Q: What does HSEsol give for GaAlAs2 (space group P3m1) (-1.6% biaxial strain in the (0001) plane)?
A: The calculated electronic band gap is 1.65 eV.

Task: estimate the PBE+D3(BJ) result for P (space group Cmce) (at 2 GPa).
Answer: N(E) within ~0.2 eV of EF 0.110 states/eV per atom

Q: What does MACE-MPA-0 (machine-learned potential) give for Tl2CdSnTe4 (space group I-42m) (-1.5% uniaxial strain along [110])?
A: The cell volume per atom is 35.0 Å³/atom.
Measurements on unstrained Tl2CdSnTe4 (I-42m) find a volume of 32.02 Å³/atom (175 K, diffraction).

Task: estimate the vdW-DF-cx result for CeAlSn (space group I41md) (-2.4% biaxial strain in the (001) plane).
Answer: N(E) within ~0.2 eV of EF 2.119 states/eV per atom, DOS spin polarization near EF 79.71 % and maximum local spin moment 0.814 Bohr magnetons

Q: What does PBE+D3 give for AlBN2 (space group P-6m2)?
A: The formation energy per atom is -0.42 eV/atom.

Q: What does PBE+D3(BJ) give for tetradymite-type Sb2SeTe2 (space group R-3m) (-0.75% biaxial strain in the (0001) plane)?
A: The lowest Γ-point phonon frequency excluding acoustic modes (imaginary reported as negative) is 49.46 cm^-1.

Task: estimate the non-SCC DFTB (tight binding) result for α-quartz SiO2 (space group P3221).
Answer: structural energy difference relative to the P41212 form -1.77 meV per atom

Q: What does GFN1-xTB (tight binding) give for W3MoS4Se4 (space group P3m1) (-3% biaxial strain in the (0001) plane)?
A: The electron effective mass m* is 0.84 m₀.

Task: estimate the PBE0@PBE result for Zn8S2Se3Te3 (space group Pm) (-3% biaxial strain in the (001) plane).
Answer: calculated electronic band gap 1.88 eV

Task: estimate the DFT (PBEsol) result for Ti3O (space group P312) (+2% biaxial strain in the (0001) plane).
Answer: cell volume per atom 13.6 Å³/atom
Measurements on unstrained Ti3O (P-31c) find a volume of 13.72 Å³/atom (diffraction).

Q: What does DFT-LDA give for Ag2GaVTe4 (space group I-4) (+2% uniaxial strain along [001])?
A: The lattice parameter along the a axis is 6.098 angstrom, the c lattice constant is 12.36 angstrom, the mass per unit volume is 6.118 g/cm3, the avg. NN distance rNN is 2.615 angstrom, the min. V–1NN distance is 2.576 angstrom and the maximum first-shell bond length around vanadium is 2.576 angstrom.

Q: What does PBE+D3(BJ) give for In2TeP (space group Imma)?
A: The cell volume per atom is 25.9 Å³/atom.